DFT results

| crystal | symmetry | system | functional | remark | result | experiment |
|---|---|---|---|---|---|---|
| L10 TiGa | P4/mmm | uniaxial [001] strain of -1.2% | MACE-MPA-0 (machine-learned potential) | without LO-TO splitting | highest Γ-point phonon frequency 248 cm^-1 | - |
| Zn$_2$SnGeO$_6$ | R3 | (10$\bar{1}$0) plane strained biaxially by +3%, remaining dimensions unchanged | SevenNet-0 (machine-learned potential) | - | strain-induced change in total energy 22.69 meV/atom; average in-plane stress (σ$_{xx}$ + σ$_{yy}$)/2 (tensile > 0) 10.43 GPa | - |
| Ga$_3$AlP$_3$Sb | P3m1 | - | MACE-MPA-0 (machine-learned potential) | - | bulk elastic modulus 68 GPa | - |
| MoReS$_3$Se | - | 2D form | PBEsol+SOC | - | calculated energy band gap 0.0 eV | - |
| Pb$_8$SSe$_7$ | Pmmm | - | rev-vdW-DF2 | - | volume 29 A^3/atom | - |
| TiO$_2$ | Pnma | +2.25% [100]/[010] shear strain | HSE03 | - | calculated energy band gap 4.5 eV | unstrained TiO2 (phase not stated): band gap = 3.05 eV (above 800 K) |
| Ca$_3$Zr$_2$SnO$_9$ | P4/mmm | P = 3 GPa | SCAN | - | volume 13 A^3/atom | - |
| TiCu | Amm2 | - | DFT-PBE | - | calculated energy band gap 0.0 eV | - |
| HfZrSi$_2$ | Pmm2 | - | DFT-PBEsol | - | volume 18 A^3/atom | - |
| MgCl2 | P42/mnm | +2% biaxial strain in the (001) plane | PBEsol+D3 | - | hole effective mass m$_h$* harmonically averaged over directions 1.474 m_0; strain-induced change in total energy 3.538 meV/atom; average in-plane stress (σ$_{xx}$ + σ$_{yy}$)/2 (tensile > 0) 1.385 GPa | - |
| SiO$_2$ | P6$_3$22 | - | HSE06@PBE | - | calculated energy band gap 7.3 eV | SiO2 (phase not stated): band gap = 9.0 eV (indirect) |
| Al$_2$CO | P$\bar{6}$m2 | P = 9 GPa | GW (G0W0 from PBE) | - | calculated direct gap E$_g$,dir 3.575 eV | - |
| CuSe | P4/nmm | uniaxial [100] strain of -2.25% | PBE+D3(BJ) | - | minimum optical phonon frequency ω$_{min}$ at the Γ point (imaginary modes negative) 114.2 cm^-1 | - |
| Hf3NbO8 | P-4m2 | +0.8% biaxial strain in the (110) plane | DFT-r2SCAN | - | relative change in the (110) interplanar spacing -0.392 % | - |
| Hf$_2$TiCrN$_4$ | P2/m | +1.5% (100) biaxial strain | DFT-PBE | - | volume 11 A^3/atom | - |
| ScNbO4 | P-4m2 | - | CHGNet 0.3.0 (machine-learned potential) | - | volume 11 A^3/atom | - |
| MnP-type CrP | Pnma | - | DFT-PBEsol | - | bulk elastic modulus 221 GPa | - |
| FeReS$_4$ | P2/m | - | LDA (VWN) | - | average DOS within approximately ±0.2 eV of the Fermi level 0.323 states/eV per atom | - |
| V3C2F | P-4m2 | -1.2% biaxial strain in the (001) plane | PET-OMat-S (machine-learned potential) | - | strain-induced change in total energy 3.414 meV/atom; average in-plane stress (σ$_{xx}$ + σ$_{yy}$)/2 (tensile > 0) -4.261 GPa | - |
| HfZrO$_4$ | P$\bar{4}$m2 | P = 12 GPa | vdW-DF | - | volume 11 A^3/atom | - |
| Li2PNbS6 | R3 | +2% uniaxial strain along [1-100] | optB88-vdW | - | average electron effective mass 1.35 m_0 | - |
| Zn3Hg3S3TeSe2 | P31m | - | PET-OMAD-S (machine-learned potential) | - | minimum optical phonon frequency ω$_{min}$ at the Γ point (imaginary modes negative) 32.49 cm^-1 | - |
| HfTa$_2$C$_2$Si | P$\bar{3}$m1 | P = 5 GPa | vdW-DF-cx | - | volume 13 A^3/atom | - |
| LiAg3 | Pm-3m | - | DFT-r2SCAN | doubtful | average DOS within approximately ±0.2 eV of the Fermi level 0.323 states/eV per atom; average Fermi velocity 10.10 10⁵ m/s | - |
| Al$_3$P$_2$As | P3m1 | - | PBE+D3(BJ) | - | average electron effective mass 0.32 m_0 | - |
| Ti$_3$Nb$_2$VN$_6$ | Amm2 | - | DFT-PBE | - | average DOS within approximately ±0.4 eV of the Fermi level 0.472 states/eV per atom | - |
| wurtzite InAs | - | - | DFT-PBE | - | elastic stiffness c44 20.49 GPa; Poisson's ratio from the Hill-averaged bulk and shear moduli 0.284; empirical-model Hv 3.690 GPa; longitudinal acoustic velocity (polycrystalline average) 3.901 km/s; transverse elastic wave velocity in the polycrystal 2.144 km/s; Debye temperature Θ$_D$ from the average sound velocity 229.9 K | InAs (F-43m): Poisson's ratio = 0.282 (isotropic average of measured elastic constants), Knoop hardness = 330 kgf/mm² (298 K), longitudinal speed of sound = 4.35 km/s, transverse speed of sound = 2.35 km/s; InAs (sphalerite, F-43m): Debye temperature = 249 K (0 K) |
| Fe$_2$CoPd | P4/mmm | (001) plane strained biaxially by -4.5%, remaining dimensions unchanged | EAM (force field) | - | minimum optical phonon frequency ω$_{min}$ at the Γ point (imaginary modes negative) 149.4 cm^-1 | - |
| FeSe | - | 2D form, strained +0.5% along both in-plane axes | DFT-PBEsol | doubtful; without LO-TO splitting | highest Γ-point phonon frequency 344 cm^-1 | - |
| Ge | I4/mmm | input structure in space group I4/mmm | DFT-PBE | - | average DOS within approximately ±0.4 eV of the Fermi level 0.446 states/eV per atom | - |
| CoNi$_2$Si | Fm$\bar{3}$m | - | DFT-PBEsol | doubtful: the cell is unstable against strain in DFT | elastic stiffness c11 183.2 GPa; elastic stiffness c12 249.8 GPa; elastic stiffness c44 125.1 GPa | - |
| WMo$_3$S$_8$ | P$\bar{6}$m2 | under uniaxial strain of +1.5% in the [11$\bar{2}$0] direction, other dimensions fixed | HSE06@PBE | - | calculated energy band gap 1.3 eV | - |